Calculated properties

TiO2 (P3121), +0.8% uniaxial strain along [1-100]; GFN1-xTB (tight binding); V/N: 17.1 Å3/atom; vs measured: unstrained TiO2 (P42/mnm): volume 10.41 Å³/atom (diffraction)